Simulation summary

wurtzite indium monophosphide [P63mc, No. 186], (0001)-plane biaxial strain: +2%, cell clamped out of plane / HSE03 / calculated bandgap energy 1.19 eV [lab value: InP (P63mc): band gap = 1.42 eV (nanostructure, 300 K, photoluminescence)]